{"compound": "SmPdTl", "space_group": "P-62m", "method": "r2SCAN", "mass per unit volume [g/cm3]": 11.13, "decomposition energy (negative if stable) [meV atom⁻¹]": -36, "density of states at the Fermi level [per eV per atom]": 0.72}
{"compound": "ZnTe grown at 530 °C (anion share 0.47) with As at a doping level of 10^17.45 cm⁻³", "method": "HSE (33% exact exchange) defect energies in mass action", "log₁₀ of the valence-band hole concentration in cm⁻³": 17.37, "dopant chemical potential relative to saturation [eV]": -0.211}
{"compound": "Ni4CsH2Se2", "space_group": "Cmmm", "method": "PBE", "volume [Å³ per atom]": 15}
{"compound": "Th21As4O36", "space_group": "P-6", "method": "r2SCAN", "formation energy from the elements [eV atom⁻¹]": -3.7}
{"compound": "In2PAs on AlGa3Sb4 (ε = +0%) with anion-first stacking", "method": "Our DFT code (r2SCAN)", "remark": "positive if it keeps its carrier in the second material", "valence band discontinuity [eV]": 0.423, "conduction band edge offset [eV]": -0.655}
{"compound": "sodium yttrium oxide", "space_group": "R-3m", "method": "an optimally tuned hybrid (PBE-based)", "tuned SR EXX fraction [%]": 27.7, "Wannier function spread (tuning orbital) [Å²]": 1.18}
{"compound": "W Σ5(210) with two B", "method": "Our DFT code (PBE)", "γGB [J/m²]": -2.60, "work of separation per unit area [J/m²]": 5.28, "grain boundary excess volume per unit area [Å]": 0.734}
{"compound": "body-centered tetragonal zinc oxide", "method": "HSE06", "formation energy from the elements [eV atom⁻¹]": -1.5, "observed": "ZnO (P63mc): formation enthalpy = -348.28 kJ/mol (298.15 K)"}
{"compound": "hafnon (hafnium silicate)", "method": "r2SCAN", "formation energy from the elements [eV atom⁻¹]": -3.5, "observed": "formation enthalpy = -2050 kJ/mol, or -3.542 eV/atom (powder, 298 K, drop solution calorimetry)"}
{"compound": "Al2Ga2As3P (thickness 1.6 um, dopant conc. 1E+15 cm-3)", "method": "VASP (PBE)", "VBD [V]": 58.8, "common logarithm of the tunnelling current at the onset of breakdown [A/cm²]": -16.3, "electron ionisation threshold energy [eV]": 2.55}
{"compound": "perovskite KZnF3", "space_group": "Pm-3m", "method": "G0W0@r2SCAN", "smallest vertical quasi-particle gap at the G₀W₀ level with an r²SCAN reference [eV]": 10.37, "energy of the minimum direct gap above Eg in r²SCAN-based G₀W₀ [eV]": 1.96}
{"compound": "Zn2MgN2", "space_group": "Pmma", "method": "r2SCAN", "net magnetization [Bohr magnetons per atom]": 0.0}
{"compound": "LaPb2O3I", "space_group": "Pmma", "method": "HSE06+D3", "volume [Å³ per atom]": 21}
{"compound": "Cd2PbBr6", "space_group": "R-3m", "method": "r2SCAN+rVV10", "volume [Å³ per atom]": 31}
{"compound": "SrPd2P2", "space_group": "I4/mmm", "method": "PBE", "formation energy from the elements [eV atom⁻¹]": -0.8}
{"compound": "Be2Pt2Ir3Ni2", "space_group": "I4/mmm", "method": "PBE", "calculated electronic band gap [eV]": 0.0}